Computed values

Task: estimate the PET-OMAD-S (machine-learned potential) result for tungsten trisulfide in Pm-3m.
Answer: cell volume per atom 25.0 A^3/atom

Q: What does PET-OMAD-S (machine-learned potential) give for rutile GeO2 in P42/mnm (-3% biaxial strain in the (001) plane)?
A: The cell volume per atom is 9.0 A^3/atom.
In experiments on unstrained GeO2 (P42/mnm), the volume is 9.22 Å³/atom (diffraction).

Q: What does GGA-PBE give for Mg2In2O5 in P6_3/mmc?
A: The cell volume per atom is 13.4 A^3/atom.

Task: estimate the MACE-MPA-0 (machine-learned potential) result for Mn2ZnS3 in Immm (+4.5% uniaxial strain along [001]) (remark: not the ground state).
Answer: cell volume per atom 17.5 A^3/atom

Q: What does GGA-PBEsol give for ordered LiTa0.5Nb0.5O3 in R-3 (-1.5% uniaxial strain along [11-20])?
A: The cell volume per atom is 10.5 A^3/atom.

Task: estimate the MACE-MPA-0+D3(BJ) (machine-learned potential) result for ordered W0.5Mo0.5S2 in P-3m1 (+1% biaxial strain in the (0001) plane).
Answer: cell volume per atom 18.1 A^3/atom

Q: What does MACE-MPA-0+D3(BJ) (machine-learned potential) give for CuMn2BiTe4 in Cm (+4.5% biaxial strain in the (010) plane) (remark: doubtful: it relaxed to a cell whose proportions differ from the given one's by over 8%)?
A: The cell volume per atom is 31.0 A^3/atom.

Task: estimate the GGA-PBEsol result for MgCoGeO4 in Imma.
Answer: cell volume per atom 10.3 A^3/atom

Q: What does PET-OMAD-S (machine-learned potential) give for Pb5C3Ge2 in R3m?
A: The cell volume per atom is 22.8 A^3/atom.

Q: What does SevenNet-l3i5 (machine-learned potential) give for RuIn3 in P42/mnm (-3% uniaxial strain along [110])?
A: The cell volume per atom is 23.0 A^3/atom.

Q: What does r²SCAN give for Ti3NiSi4 in Pm (+2% biaxial strain in the (001) plane)?
A: The cell volume per atom is 14.1 A^3/atom.

Q: What does GGA-PBE give for ordered Ge0.125Si0.875C in P3m1 (-2.25% uniaxial strain along [0001])?
A: The cell volume per atom is 10.5 A^3/atom.

Q: What does MACE-MPA-0 (machine-learned potential) give for AgInSnO4 in Pmc2_1?
A: The cell volume per atom is 13.6 A^3/atom.

Task: estimate the PET-OMat-S (machine-learned potential) result for CaGa2PbO6 in R-3 (at 3 GPa).
Answer: cell volume per atom 13.6 A^3/atom

Task: estimate the LDA result for GeScSbS4 in R3m.
Answer: cell volume per atom 20.5 A^3/atom

Q: What does GGA-PBE give for BeGa2O4 in P2_1/m (+1.2% biaxial strain in the (001) plane)?
A: The cell volume per atom is 11.8 A^3/atom.

Task: estimate the PET-OMat-S+D3(BJ) (machine-learned potential) result for vanadium(II) chloride in C2/m (-1% biaxial strain in the (001) plane) (remark: doubtful: it relaxed to a cell whose proportions differ from the given one's by over 8%).
Answer: cell volume per atom 20.6 A^3/atom

Q: What does MACE-MPA-0 (machine-learned potential) give for Co3NiSi8 in Cmmm (-1% uniaxial strain along [010])?
A: The cell volume per atom is 13.0 A^3/atom.

Task: estimate the GGA-PBEsol result for CoFeCr4S8 in F-43m (remark: not the ground state; doubtful).
Answer: cell volume per atom 15.9 A^3/atom

Task: estimate the GFN1-xTB (tight binding) result for SnGeSi in Pmm2 (+1.5% uniaxial strain along [001]).
Answer: cell volume per atom 26.1 A^3/atom

Q: What does PET-OMAD-S+D3(BJ) (machine-learned potential) give for triclinic CaGe2O5?
A: The cell volume per atom is 11.1 A^3/atom.
In the lab, it shows a volume of 11.35 Å³/atom (diffraction).

Task: estimate the WC result for ordered Ba0.5Sr0.5HfO3 in Fm-3m.
Answer: cell volume per atom 14.1 A^3/atom

Task: estimate the PET-OMat-S (machine-learned potential) result for vanadium dioxide(B) (+0.8% biaxial strain in the (001) plane).
Answer: cell volume per atom 12.1 A^3/atom
Experimentally, unstrained VO2 (C2/m) has a volume of 11.42 Å³/atom (diffraction).

Q: What does vdW-DF-C09 give for CdCu2 in I4/mmm?
A: The cell volume per atom is 14.0 A^3/atom.